Calculated properties

compound	symmetry	system	method	remark	result	experimental value
CoPtSe4	-	Ga_Co center in a sheet, 1 in 6	BEEF-vdW	-	vacuum work function 5.81 eV	-
baddeleyite-type TiO2	P21/c	In substituting for Ti, 1 in 8	r²SCAN	-	calculated maximum gap around the Fermi energy 2.595 eV; calculated occupied-unoccupied gap 0.000 eV	undoped TiO2 (phase not stated): band gap 3.1 eV (298 K)
GaGeSb	R-3m	neutral H interstitial, 24-atom cell	GGA-PBEsol	-	density of states N(E) averaged over approximately EF ± 0.4 eV 0.187 states/eV per atom	-
Ti3V2C5	C2/m	-	PET-OMAD-S (machine-learned potential)	-	modulus of rigidity (Hill average) 160.2 GPa; Young's modulus (Voigt–Reuss–Hill average) 393.9 GPa; Voigt-Reuss-Hill Poisson ratio ν_VRH 0.230; vL (polycrystal) 9.187 km s⁻¹; aggregate shear-wave velocity VS 5.444 km s⁻¹; Debye temperature from elastic constants 851.0 K	-
Ca2NiWO6	P21/c	-	r2SCAN+rVV10	-	maximum atom-resolved spin moment 1.681 μ_B	ordered moment 1.94 μB (for Ni, 10 K, neutron powder diffraction)
Ga3B4P7	I-4m2	-	GGA-PBEsol	-	incompressibility 124 GPa	-
MgPb2SnTe4	P2/m	Sb_Pb center (site 1 of 2), 1 in 8	LDA	-	calculated occupied-unoccupied gap 0.000 eV	-
Ta3WMo2N4	P4mm	-	r²SCAN	-	lattice parameter a 3.031 angstrom; c-axis lattice parameter 12.68 angstrom	-
BaSnBi2	Cmcm	(110) surface, 9.0 Å film	HSE06	-	calculated energy band gap 0.00 eV	-
HfAu5	C2/m	(100) surface, 17.6 Å film	HSE12s	doubtful	density of states N(E) averaged over approximately EF ± 0.2 eV 0.340 states/eV per atom	-
D022 TaAl3	I4/mmm	W substituting for Ta, 1 in 9	GGA-PBEsol	-	density of states N(E) averaged over approximately EF ± 0.4 eV 0.215 states/eV per atom	-
Ru6Co8CuAg	P1	-	r²SCAN	-	density of states N(E) averaged over approximately EF ± 0.4 eV 0.963 states/eV per atom; spin polarisation near the Fermi level -25.10 %; maximum atom-resolved spin moment 1.941 μ_B	-
NiPtO4	P2/m	-	r²SCAN	doubtful: it includes the strain energy of another functional's geometry	excess enthalpy over a mechanical mixture of P-3m1 NiO2 and P-3m1 PtO2 26.86 meV atom⁻¹	-
Zr5Cu2Al	C2/m	Ga_Al center, 1 in 4	GGA-PBEsol	doubtful: it relaxed to a cell whose proportions differ from the given one's by over 8%	density of states N(E) averaged over approximately EF ± 0.4 eV 0.843 states/eV per atom	-
WCo3Al2	P4/mmm	(101) surface, 5.3 Å film	r²SCAN	-	density of states N(E) averaged over approximately EF ± 0.2 eV 0.690 states/eV per atom	-
SrHgO2	R-3m	-	r²SCAN	-	V/N 20.4 Å^3/atom	SrHgO2 (P3221): volume 20.14 Å³/atom (diffraction)
NbNi2Al3	P4/mmm	(110) surface, 6.0 Å film	GGA-PBEsol	-	vacuum work function 4.57 eV	-
Y2IrSi2	P4/mbm	-	GGA-PBEsol	without LO-TO splitting	highest optical phonon frequency at Γ 407 cm⁻¹	-
eta-UO3	-	Se_O center (site 1 of 3), 1 in 24	HSE06	-	calculated maximum gap around the Fermi energy 2.198 eV; calculated occupied-unoccupied gap 2.198 eV	undoped UO3 (phase not stated): band gap 2.3 eV
Rh2Sb	Pnma	(100) surface, 5.7 Å film	rev-vdW-DF2	-	calculated energy band gap 0.00 eV	-
Mg2SSe	Pmmn	(100) surface, 5.6 Å film	HSE06@PBE	-	CBM depth below vacuum 3.91 eV	-
V3W3Cr2	-	(010)-oriented slab, about 8 Å thick ({110} on the underlying tetragonal axes)	HSE12s	-	calculated energy band gap 0.00 eV	-
Sc3Ir2Co	Cmmm	(010) surface, 6.7 Å film	HSE06	doubtful	vacuum work function 3.86 eV	-
Na2SnI3Cl	Amm2	-	GGA-PBEsol	doubtful	direction-averaged optical dielectric constant 4.215; static refractive index n(0) averaged over directions 2.053	-
Rb2BaO2	C2/m	N_O center, 1 in 14	SevenNet-l3i5 (machine-learned potential)	-	substitution energy 5.01 eV	-
SrCaAg2F8	I422	-	BEEF-vdW	-	density of states N(E) averaged over approximately EF ± 0.4 eV 0.448 states/eV per atom	-
MnFe4PdNi4	P4mm	Pt_Fe center (site 2 of 4), 12.5% Pt	GGA-PBEsol	-	lattice parameter a 2.562 angstrom; c-axis lattice parameter 17.79 angstrom; average distance from the dopant site to its 12 nearest neighbors 2.567 angstrom; relative change in volume per atom 2.300 %	-
Sc4Rh5In	P4/mmm	-	MACE-MPA-0 (machine-learned potential)	-	heat of formation -0.92 eV atom⁻¹	-
TiIrSi	Pnma	W substituting for Ti, 1 in 8	r²SCAN	-	density of states N(E) averaged over approximately EF ± 0.4 eV 0.537 states/eV per atom	-
PH4I	P4/nmm	two-dimensional structure, 1 layer	vdW-DF-C09	-	valence band maximum below the vacuum level 6.40 eV	-
MgBeZnTe3	P3m1	(11-20) surface, 6.4 Å film	HSE06	-	CBM depth below vacuum 3.48 eV	-
WTe2	Pnma	-	rVV10	-	heat of formation -0.01 eV atom⁻¹	WTe2 (Pmn21): formation enthalpy -38 kJ/mol (single crystal, 298.15 K, fluorine combustion calorimetry)